Calculated properties

Q: What does DFT (PBEsol) give for sodium niobium sulfide (Na2Nb3S6) [R32] (+1% uniaxial strain along [0001])?
A: The unit-cell edge length a is 5.780 Å, the c-axis length is 43.61 Å, the ρ_calc is 4.084 g/cm³, the mean nearest-neighbour (NN) spacing is 2.534 Å, the shortest center-to-vertex distance in the Nb coordination polyhedron is 2.464 Å and the distance from Nb to its farthest first-shell neighbor is 2.476 Å.

Task: estimate the PBE+U result for Li4Rh3CoO8 [P-1].
Answer: unit-cell edge length a 5.090 Å, lattice parameter b 5.276 Å and c-axis length 6.095 Å

Q: What does DFT (PBE) give for Mg4Co7As6 [Im-3m]?
A: The unit-cell edge length a is 7.771 Å.

Task: estimate the DFT (PBE) result for C2 N1 Ta6 [P312] (-1.5% biaxial strain in the (0001) plane).
Answer: unit-cell edge length a 5.299 Å, c-axis length 5.004 Å, ρ_calc 15.34 g/cm³, mean nearest-neighbour (NN) spacing 2.162 Å, shortest center-to-vertex distance in the Ta coordination polyhedron 2.161 Å and distance from Ta to its farthest first-shell neighbor 2.172 Å

Task: estimate the PBE+U result for osmium iron oxide (Os2FeO6) [P21/c].
Answer: unit-cell edge length a 7.494 Å, lattice parameter b 4.750 Å, c-axis length 5.588 Å and cell angle beta (conventional cell) 97.30 deg

Q: What does DFT (PBE) give for ordered AlP0.6As0.4 [I-4m2]?
A: The unit-cell edge length a is 3.959 Å, the c-axis length is 27.94 Å, the ρ_calc is 2.865 g/cm³ and the mean nearest-neighbour (NN) spacing is 2.417 Å.

Task: estimate the DFT (PBEsol) result for ZrTiSi4 [C2/m].
Answer: unit-cell edge length a 13.97 Å, lattice parameter b 3.604 Å, c-axis length 7.215 Å, ρ_calc 4.596 g/cm³, mean nearest-neighbour (NN) spacing 2.511 Å and cell angle beta (conventional cell) 90.08 deg

Q: What does DFT (PBEsol) give for CuSbTe2 (copper antimony ditelluride) [R-3m]?
A: The unit-cell edge length a is 4.100 Å, the c-axis length is 20.22 Å, the ρ_calc is 7.453 g/cm³ and the mean nearest-neighbour (NN) spacing is 2.839 Å.

Task: estimate the DFT (PBE) result for the Co-Tl-In compound Co3Tl4In3 [Im-3m].
Answer: unit-cell edge length a 9.600 Å

Q: What does DFT (PBE) give for gallium titanium oxide (Ga2TiO5) [C2/c]?
A: The unit-cell edge length a is 10.12 Å, the lattice parameter b is 5.029 Å, the c-axis length is 7.061 Å, the ρ_calc is 5.269 g/cm³, the mean nearest-neighbour (NN) spacing is 1.930 Å and the cell angle beta (conventional cell) is 110.4 deg.

Task: estimate the DFT (PBEsol) result for cobalt nickel silicide (Co3NiSi8) [C2/m].
Answer: unit-cell edge length a 12.48 Å, lattice parameter b 3.764 Å, c-axis length 6.519 Å, ρ_calc 5.070 g/cm³, mean nearest-neighbour (NN) spacing 2.294 Å and cell angle beta (conventional cell) 100.1 deg

Q: What does DFT (PBE) give for wurtzite ZnS [P63mc] (-2.4% biaxial strain in the (11-20) plane)?
A: The unit-cell edge length a is 3.798 Å, the c-axis length is 6.156 Å, the ρ_calc is 4.117 g/cm³, the mean nearest-neighbour (NN) spacing is 2.331 Å, the shortest center-to-vertex distance in the S coordination polyhedron is 2.331 Å and the distance from S to its farthest first-shell neighbor is 2.346 Å.
Measurements on unstrained ZnS (wurtzite 2H, P63mc) find a density of 4.09 g/cm³ (X-ray density). Measurements on unstrained ZnS (wurtzite, P63mc) find a = 3.82, c = 6.26 Å (300 K).

Task: estimate the DFT (PBE) result for Mn3Sn [P63/mmc] (spins ferromagnetic).
Answer: unit-cell edge length a 5.447 Å, c-axis length 4.314 Å, ρ_calc 8.494 g/cm³ and mean nearest-neighbour (NN) spacing 2.530 Å
Experimentally, Mn3Sn (P63/mmc) has a = 5.676, c = 4.531 Å (Powder XRD of crushed crystals).

Task: estimate the DFT (PBEsol) result for SnSiO4 [Cmmm].
Answer: unit-cell edge length a 6.275 Å, lattice parameter b 6.437 Å, c-axis length 2.956 Å, ρ_calc 5.862 g/cm³, mean nearest-neighbour (NN) spacing 1.839 Å and shortest center-to-vertex distance in the O coordination polyhedron 1.761 Å

Task: estimate the DFT (PBE) result for strontium titanium niobium oxide (Sr2TiNbO6) [I4/m] (+3% biaxial strain in the (001) plane).
Answer: unit-cell edge length a 5.816 Å, c-axis length 7.892 Å, ρ_calc 5.126 g/cm³, mean nearest-neighbour (NN) spacing 2.176 Å, shortest center-to-vertex distance in the Nb coordination polyhedron 1.988 Å and distance from Nb to its farthest first-shell neighbor 2.055 Å

Task: estimate the DFT (PBEsol) result for indium gallium aluminum phosphide (InGaAlP3) [P3m1].
Answer: unit-cell edge length a 3.954 Å, c-axis length 19.41 Å, ρ_calc 3.847 g/cm³, mean nearest-neighbour (NN) spacing 2.384 Å, shortest center-to-vertex distance in the Ga coordination polyhedron 2.346 Å and distance from Ga to its farthest first-shell neighbor 2.402 Å

Q: What does DFT (PBE) give for InGa2As3 [Imm2] (+4.5% uniaxial strain along [001])?
A: The unit-cell edge length a is 4.106 Å, the lattice parameter b is 12.33 Å, the c-axis length is 6.169 Å, the ρ_calc is 5.095 g/cm³, the mean nearest-neighbour (NN) spacing is 2.532 Å and the shortest center-to-vertex distance in the In coordination polyhedron is 2.665 Å.

Q: What does DFT (PBEsol) give for a nanosheet of copper tin oxide (CuSn3O4)?
A: The unit-cell edge length a is 5.351 Å, the mean nearest-neighbour (NN) spacing is 2.040 Å, the thickness between the outermost atoms is 2.392 Å, the shortest center-to-vertex distance in the Cu coordination polyhedron is 1.923 Å and the distance from Cu to its farthest first-shell neighbor is 1.923 Å.

Task: estimate the DFT (PBEsol) result for Sr2ZnTeO6 [C2/m] (-0.75% biaxial strain in the (001) plane).
Answer: unit-cell edge length a 9.629 Å, lattice parameter b 5.563 Å, c-axis length 5.692 Å, ρ_calc 6.190 g/cm³, mean nearest-neighbour (NN) spacing 2.061 Å and shortest center-to-vertex distance in the Sr coordination polyhedron 2.501 Å
Experimentally, Sr2ZnTeO6 (C2/m) has b = 5.62 Å (room-temperature powder XRD, on the paper's own axes).

Task: estimate the DFT (PBEsol) result for iron cobalt boride (FeCoB) [Fmmm] (+0.8% biaxial strain in the (100) plane).
Answer: unit-cell edge length a 4.099 Å, lattice parameter b 6.995 Å, c-axis length 7.192 Å, ρ_calc 8.090 g/cm³, mean nearest-neighbour (NN) spacing 2.108 Å and shortest center-to-vertex distance in the Co coordination polyhedron 2.120 Å

Task: estimate the DFT (r2SCAN) result for ordered Ta0.5Nb0.5WCN [Pmm2] (+3% biaxial strain in the (001) plane).
Answer: unit-cell edge length a 2.945 Å, lattice parameter b 3.024 Å, c-axis length 10.02 Å, ρ_calc 12.91 g/cm³, mean nearest-neighbour (NN) spacing 2.228 Å and shortest center-to-vertex distance in the Ta coordination polyhedron 2.203 Å

Q: What does DFT (PBE) give for Fe3Pt2Co3 [P-4m2] (-1% biaxial strain in the (001) plane)?
A: The unit-cell edge length a is 3.640 Å, the c-axis length is 7.566 Å, the ρ_calc is 12.16 g/cm³, the mean nearest-neighbour (NN) spacing is 2.574 Å, the shortest center-to-vertex distance in the Pt coordination polyhedron is 2.574 Å and the distance from Pt to its farthest first-shell neighbor is 2.652 Å.

Task: estimate the DFT (PBEsol) result for 4H-germanium.
Answer: unit-cell edge length a 4.007 Å, c-axis length 13.14 Å, ρ_calc 5.283 g/cm³ and mean nearest-neighbour (NN) spacing 2.452 Å
Experimentally, it has a = 3.99, c = 13.107 Å (4-layer polytype, powder X-ray diffraction refinement). Experimentally, Ge (cubic, Fd-3m) has a density of 5.323 g/cm³ (298 K).

Q: What does rev-vdW-DF2 give for Mo1 Se2 Ta1 Te2 [P3m1] (-1.2% biaxial strain in the (0001) plane)?
A: The unit-cell edge length a is 3.448 Å, the c-axis length is 13.57 Å, the ρ_calc is 8.202 g/cm³, the mean nearest-neighbour (NN) spacing is 2.633 Å, the shortest center-to-vertex distance in the Te coordination polyhedron is 2.728 Å and the distance from Te to its farthest first-shell neighbor is 2.788 Å.